{"formula": "hexagonal Mg2Ni", "sg": "No. 180", "xc": "r2SCAN", "volume [Å³/atom]": 16.6, "measured": "volume = 17.25 Å³/atom (diffraction)"}
{"formula": "TaW2Al5", "sg": "No. 123", "xc": "PET-MAD-S 1.6 (machine-learned potential)", "volume [Å³/atom]": 15.5}
{"formula": "In2B2As3P", "sg": "No. 42", "xc": "r2SCAN", "volume [Å³/atom]": 19.7}
{"formula": "UNiSb2", "sg": "P4/nmm", "xc": "BEEF-vdW", "remark": "not the ground state", "volume [Å³/atom]": 22.3}